| formula | symmetry | case | expt. | method | remark | result |
|---|---|---|---|---|---|---|
| half-Heusler InLiSn | - | - | a = 6.676 Å (powder, diffraction) | PBEsol | - | lattice parameter a 6.673 Å |
| monoclinic Al$_3$N$_4$Y | Cm | point defect Fe$_\text{Al}$, atomically ordered alloy, substitution at the 2a Wyckoff site, 4 neighbouring N atoms, average site–N distance 1.96 Å | - | HSE06 | less sure for a partly filled d or f shell; a charge may not be stable; the host's gap may be too narrow; this method missed its lab check | (+1/+2) level relative to the valence band maximum 0.16 eV; (+1/+2) level's depth below the conduction band minimum 3.58 eV; (0/+1) level relative to the valence band maximum 0.28 eV; (0/+1) level's depth below the conduction band minimum 3.46 eV |
| intralayer Mo interstitial in free-standing monolayer Janus 2H-MoSSe | - | - | - | rev-vdW-DF2 | the same atoms are lower as another defect; not checked against measurements | binding energy of the free neutral atom to the sheet (positive if bound) 2.36 eV |
| Si(100)-2×1 fully covered by H–Si–Si–OH dimers with the same orientation along the row | - | reaction O-[C3H9Si]* + MoO2Cl2 → O-MoOCl2(O[C3H9Si])* at a full inhibitor layer of (dimethylamino)trimethylsilane (bound by SiMe3(NMe2) + H* → SiC3H9* + C2H7N; 3.4 per nm²), less one molecule per cell,, supercell area of 1.18 nm² | - | rev-vdW-DF2//r2SCAN+rVV10 | not checked against measurements | apparent barrier (transition state vs. separated reactants) 0.81 eV; ΔE‡ (from the adsorbed state) 1.46 eV; reaction energy with the products still adsorbed, referenced to the separated reactants -0.54 eV |
| hcp Ru(0001) / C40 VSi2(0001) junction | - | ordered bottom → top, 3:1 lateral supercell, strained ≤1.7%, close-packed directions in parallel | - | r2SCAN | an idealized interface | areal Bader charge density of the bottom Ru -4.9 e/nm²; net Bader charge per area σ$_{Bader}$ of the upper VSi$_2$ 4.9 e/nm² |
| amorphous oxide with a metal composition of In:Ga:Zn = 10:1:1 | - | O atom (bonded to 3 In and 1 Ga; 3.32 Å from the defect) at interstitial H (charge -1; as H on metal; nearest metals In at 1.8 Å, In at 2.7 Å, In at 2.7 Å, In at 3.1 Å and In at 3.1 Å) | - | LAK on r2SCAN geometries | such values missed their lab check; a learned potential made the glass; usually not the lowest form at this charge | ¹⁷O C_Q 2.03 MHz |
| gaseous Hf(MeCp)(NMe2) | - | name: (dimethylamido)(methylcyclopentadienyl)hafnium | - | ωB97M-V//ωB97X-D3(BJ) | a ground state's spin is unsure; spin-contaminated | singlet-to-triplet electronic energy change 0.31 eV |
| organosilicate glass (SiCOH) with CH3/Si = 2/3 (Si$_{27}$C$_{18}$O$_{45}$H$_{54}$ model) | - | one He atom, energetically preferred site in one glass model, centered 2.35 Å from the nearest atom of the unperturbed network, closest approach He–H at 2.47 Å | - | r2SCAN on r2SCAN+rVV10 geometries | not checked against measurements; the glass is a bond-switching model | ΔE$_{sol}$ (free gas → dissolved state, negative if exothermic) 0.01 eV |
| CF4 adsorbed on amorphous Al2O3 with 7.2 F per nm² | - | coverage 0.90 per nm², intact | - | r2SCAN+rVV10 | one small patch, and a learned potential made the glass; the surface is metastable, as it has a lower form | shortest bond from adsorbate F to surface Al 2.22 Å; largest adsorption-induced change in C-F bond length 0.055 Å |
| gaseous CF2O | - | 10 Pa in N$_2$ carrier gas at 100 Pa | - | unimolecular rate theory on PBE0-D3(BJ) | the same calculation in ωB97M-V missed its lab check on main-group rates | log k upper limit (base 10, k in s⁻¹) for total one-step unimolecular decomposition at 100 °C -57.1; log k upper limit (base 10, k in s⁻¹) for total one-step unimolecular decomposition at 200 °C -42.4; log k upper limit (base 10, k in s⁻¹) for total one-step unimolecular decomposition at 300 °C -32.9; log k upper limit (base 10, k in s⁻¹) for total one-step unimolecular decomposition at 400 °C -26.2 |
| H/Ir(100) with 10.2 H atoms nm⁻² adsorbed on the originally clean surface | - | reaction H(g) → H(surface), cell area 1.18 nm² | - | r2SCAN+rVV10 | this method missed its lab check | mean ΔE$_{rxn}$ from zero up to this coverage -3.15 eV |
| the gas-phase reaction AlH2(Me-amd) → AlH2(CH3) + CH3NCNCH3 | - | Me-amd: N,N'-dimethylacetamidinate | - | RPBE//PBE0-D3(BJ) | not checked against measurements | Δ$_r$H(298 K) 204.2 kJ mol⁻¹ |